Simulation summary

crystal; space group; case; theory; remark; average volume per atom [Å^3/atom]; experiment
Ga3AlSe3S; P3m1; -; rev-vdW-DF2; -; 24.1; -
Fe2NiB; I-4; -0.5% uniaxial strain along [001]; r2SCAN meta-GGA; -; 9.6; -
Rb2PuO2Cl4; C2/m; +1.6% biaxial strain in the (001) plane; GGA-PBEsol; -; 26.7; unstrained Rb2PuO2Cl4 (C2/m): volume 26.12 Å³/atom (100 K, diffraction)
Mo1 S1 Se3 Sn1; Cm; -; rev-vdW-DF2; -; 23.2; -
Ga2 Sb2 Se3 Te3; P2/m; -; r2SCAN+D3(BJ); -; 27.3; -
intermetallic Fe6Pt5Ni; Immm; -; MACE-MPA-0 (machine-learned potential); -; 13.7; -
SrV10O15 (strontium vanadium oxide); Cmce; +3% uniaxial deformation along [010]; MACE-MPA-0 (machine-learned potential); -; 11.5; unstrained SrV10O15 (Cmce): volume 10.29 Å³/atom (diffraction)
MnGe (manganese germanide); P6/mmm; spin-paired calculation; HSE12s; -; 14.6; -
intermetallic Zr2RuNiBi2; I-42d; -; SevenNet-0 (machine-learned potential); -; 21.7; -
Na6Si2O7; P2/c; +1% biaxial strain in the (001) plane; PET-MAD-S 1.6 (machine-learned potential); -; 13.0; -
NbV2Ge6; C222; -1.5% biaxial strain in the (010) plane; SevenNet-0 (machine-learned potential); -; 15.4; -
Ti6PtIn; Pm-3; at 6 GPa; SCAN+rVV10; -; 15.9; -
AgAsSeS; R3m; -; GGA-PBEsol; -; 19.4; -
C1 Mo2 N3 Zr2; Imm2; -; SevenNet-l3i5 (machine-learned potential); -; 11.8; -
oxyvanite (V3O5); -; at 7.5 GPa; PET-OMat-S (machine-learned potential); -; 10.5; V3O5 (C2/c) at ambient pressure: volume 10.17 Å³/atom (diffraction)
BaCeCo2O6 (barium cerium cobalt oxide); P4/mmm; at 2 GPa; GGA-PBEsol; -; 10.8; -
HgZn2Te3; Cm; Imm2 order; HSE06 hybrid DFT; -; 30.9; -
ZrTiO4 (zirconium titanium oxide); I41md; at 6 GPa; GGA-PBEsol; -; 11.2; -
Ag1 Fe2 Sb1 Te4; Fmm2; -; GGA-PBEsol; not the ground state; 29.0; -
Hg1 Se3 Te1 Zn3; Imm2; -; r2SCAN meta-GGA; -; 25.8; -
Cd5Hg3S8 (cadmium mercury sulfide); P3m1; P3m1 configuration, 38% heteroatomic pairs; BEEF-vdW; -; 27.1; -
Ba2CdTe3 (barium cadmium telluride); Pnma; -; MACE-MPA-0 (machine-learned potential); -; 38.8; volume 37.20 Å³/atom (293 K, diffraction)
Sn2SiGeO8; I-4m2; -; GGA-PBEsol; -; 11.1; -
intermetallic HfZrV4; Cm; -; HSE06 hybrid DFT; -; 16.3; -
cristobalite-type GeO2; P41212; -2.4% uniaxial deformation along [110]; GGA-PBEsol; -; 14.7; unstrained GeO2 (P42/mnm): volume 9.22 Å³/atom (diffraction)
Sn3Pb3S2Te4; Pm; +0.5% uniaxial strain along [100]; r2SCAN meta-GGA; -; 31.6; -
BaCa3S4 (barium calcium sulfide); Cmmm; -; BLYP; -; 27.1; -
intermetallic TiNb3Ga4; Pmm2; -; HSE06 hybrid DFT; -; 16.3; -
Ag1 Al8 Ir1 Ni2 Rh4; Imm2; -; GGA-PBEsol; -; 13.3; -
Ti6O (titanium oxide); P-31m; +2% uniaxial deformation along [0001]; GFN1-xTB (tight binding); -; 15.9; unstrained Ti6O (P-31m): volume 15.43 Å³/atom (diffraction)
intermetallic Pd12AuSn3; P4/mmm; -2% uniaxial deformation along [001]; SOGGA; -; 15.3; -
MgVBr6; R-3; -; r2SCAN meta-GGA; -; 26.4; -